Computed values

With PBEsol, we obtain for CdPbF4 (space group P4/mmm, No. 123) a m_e* of 0.47 m_e. With PBEsol, we obtain for cubic BP (under 3 GPa pressure) a m_e* of 0.31 m_e. Experiment gives BP (zincblende, F-43m) at ambient pressure an electron mass of 0.67 m_e (300 K). Calculations on B2NP (space group I-42d, No. 122) with rVV10 yield a m_e* of 0.36 m_e. Calculations on FeAs2 (space group Pnnm) (-3% uniaxial strain along [100]) with r²SCAN yield a m_e* of 1.62 m_e. Calculations on zinc-blende CuCl (space group F-43m, No. 216) with PBEsol yield a m_e* of 0.20 m_e. As measured, CuCl (F-43m) has an electron mass of 0.43 m_e (experimental value from a literature table). With rSCAN, we obtain for cubic CdSe (space group F-43m, No. 216) (under uniaxial strain of -2.4% in the [001] direction) a m_e* of 0.09 m_e. As measured, CdSe (F-43m) has an electron mass of 0.119 m_e (film, doped, 10.5 nm, 4.2 K, cyclotron resonance). Calculations on zinc-blende Si0.5Ge0.5 (under 1 GPa pressure) with optB86b-vdW yield a m_e* of 0.27 m_e. Calculations on delafossite CuGaO2 (space group R-3m, No. 166) (+3.6% uniaxial deformation along [0001], cell otherwise fixed) with LDA yield a m_e* of 0.42 m_e. Calculations on ordered Mg0.5Zn0.5S0.5Se0.5 (space group Pmm2, No. 25) (under biaxial strain of +2.4% in the (010) plane) with GLLB-SC yield a m_e* of 0.22 m_e. Calculations on ordered Na0.25Li0.75I (space group Pm-3m, No. 221) with PBE yield a m_e* of 0.29 m_e. With PBEsol, we obtain for zinc-blende AlAs (space group F-43m, No. 216) a m_e* of 0.31 m_e. In the lab, AlAs (F-43m) shows an electron mass of 0.35 m_e (zincblende, X minimum). Calculations on ordered Cd0.5Zn0.5S (space group P63mc, No. 186) (lattice fixed to that of HgZnS2) with PBEsol yield a m_e* of 0.14 m_e. Calculations on GeC (space group R-3m, No. 166) (under uniaxial strain of +1% in the [1-100] direction) with LDA (remark: doubtful) yield a m_e* of 0.30 m_e. Calculations on CuAu-ordered Ga0.5Al0.5N (space group P-4m2, No. 115) (under biaxial strain of +1.6% in the (001) plane) with PBEsol yield a m_e* of 0.25 m_e. Calculations on CuAu-ordered Ga0.5Al0.5As (space group P-4m2, No. 115) (under uniaxial strain of +1.6% in the [001] direction) with PBE (remark: doubtful) yield a m_e* of 0.07 m_e. With PBEsol, we obtain for ordered Ga0.25Al0.75N (space group P3m1, No. 156) a m_e* of 0.27 m_e.